1. GaCd₂CuTe₄ (I-4): HSEsol (remark: without LO-TO splitting) ω_max(Γ) 215 cm^-1
2. Bi2WO6 (Pca21): DFT-PBEsol (remark: without LO-TO splitting) ω_max(Γ) 963 cm^-1 [experimental value: highest zone-centre phonon = 816 cm⁻¹ (orthorhombic Aurivillius, powder, 300 K, Raman)]
3. Al₆Ca₂O₁₁ (Pnnm): PBE0 (remark: without LO-TO splitting) ω_max(Γ) 982 cm^-1
4. orthorhombic ZnSiN2 (Pna21): DFT-r2SCAN (remark: without LO-TO splitting) ω_max(Γ) 946 cm^-1
5. Pa₂Pb₂O₇ (Cmmm): DFT-HSE06 (remark: without LO-TO splitting) ω_max(Γ) 685 cm^-1
6. calcite-type AlBO3 (R-3c): DFT-HSE06 (remark: without LO-TO splitting) ω_max(Γ) 1285 cm^-1
7. Mg₂SeS (Pna2₁): DFT-HSE06 (remark: without LO-TO splitting) ω_max(Γ) 346 cm^-1
8. SnCdK₂O₄ (C2): DFT-r2SCAN (remark: without LO-TO splitting) ω_max(Γ) 664 cm^-1
9. SnRb₂O₂ (P2₁2₁2₁): HSEsol (remark: without LO-TO splitting) ω_max(Γ) 646 cm^-1
10. Bi₃SbTe₆ (P2₁/m): r2SCAN+rVV10 (remark: without LO-TO splitting) ω_max(Γ) 164 cm^-1
11. ZnMgTe₂ (P-4m2): HSEsol (remark: without LO-TO splitting) ω_max(Γ) 279 cm^-1
12. MgCu₂SiSe₂S₂ (Pmn2₁): DFT-r2SCAN (remark: without LO-TO splitting) ω_max(Γ) 485 cm^-1
13. strontium cerate (Pnma): DFT-PBEsol (remark: without LO-TO splitting) ω_max(Γ) 646 cm^-1
14. thortveitite-type cadmium pyroarsenate (C2/m): r2SCANh (remark: without LO-TO splitting) ω_max(Γ) 965 cm^-1
15. Ba2AsCl (I41/amd): HSEsol (remark: without LO-TO splitting) ω_max(Γ) 144 cm^-1
16. Sn₇TiO₁₆ (Immm): DFT-HSE06 (remark: without LO-TO splitting) ω_max(Γ) 783 cm^-1
17. ZnMg₃Se₄ (Pmn2₁): r2SCANh (remark: without LO-TO splitting) ω_max(Γ) 308 cm^-1
18. BeZnTe₂ (I-42d): r2SCANh (remark: without LO-TO splitting) ω_max(Γ) 468 cm^-1
19. TaCu₂AgS₄ (P-42m): r2SCANh (remark: without LO-TO splitting) ω_max(Γ) 422 cm^-1
20. zirconium nitride fluoride (P2₁/c): DFT-r2SCAN (remark: without LO-TO splitting) ω_max(Γ) 810 cm^-1
21. Al₇InN₈ (Cm): r2SCANh (remark: without LO-TO splitting) ω_max(Γ) 769 cm^-1
22. Sr₄As₂O (I4/mmm): r2SCANh (remark: without LO-TO splitting) ω_max(Γ) 360 cm^-1
23. DyOF (R-3m): r2SCANh (remark: without LO-TO splitting) ω_max(Γ) 495 cm^-1
24. CrTiSbO6 (P-421m): r2SCAN+U (remark: without LO-TO splitting) ω_max(Γ) 803 cm^-1
25. tetragonal strontium molybdate: r2SCANh (remark: without LO-TO splitting) ω_max(Γ) 923 cm^-1 [experimental value: highest zone-centre phonon = 888 cm⁻¹ (spontaneous Raman)]
26. AlIn₃Sb₄ (P-43m): HSEsol (remark: without LO-TO splitting) ω_max(Γ) 302 cm^-1
27. BaCd(CO3)2 (R-3): r2SCANh (remark: without LO-TO splitting) ω_max(Γ) 1439 cm^-1
28. brannerite-type magnesium metavanadate: DFT-r2SCAN (remark: without LO-TO splitting) ω_max(Γ) 962 cm^-1 [experimental value: highest zone-centre phonon = 922 cm⁻¹ (monoclinic brannerite-type, powder, 300 K, Raman)]
29. ScB3O6 (C2): DFT-r2SCAN (remark: without LO-TO splitting) ω_max(Γ) 1525 cm^-1
30. Ca2PbO4 (Pbam): DFT-r2SCAN (remark: without LO-TO splitting) ω_max(Γ) 560 cm^-1
31. ScY₇O₁₂ (C2/c): DFT-r2SCAN (remark: without LO-TO splitting) ω_max(Γ) 601 cm^-1
32. cubic lanthana: DFT-r2SCAN (remark: without LO-TO splitting) ω_max(Γ) 512 cm^-1 [experimental value: La2O3 (P-3m1): highest zone-centre phonon = 408 cm⁻¹ (single crystal, Raman spectroscopy)]